DFT results

According to PBEsol, Fe3Ni2 (C2/m) has a net moment of 1.76 μB per atom. In the lab, Fe0.6Ni0.4 (alloy, Fm-3m) shows a saturation moment per atom of 1.8 μB (experimental value quoted from Swartzendruber et al.).
At the AFQMC on cohesion (with the RPA's size correction) level, Mg3Be4As4Se (R-3m) shows a cohesive energy by AFQMC of 3.40 eV per atom and a share of the cohesive energy that comes from correlation of 39 %.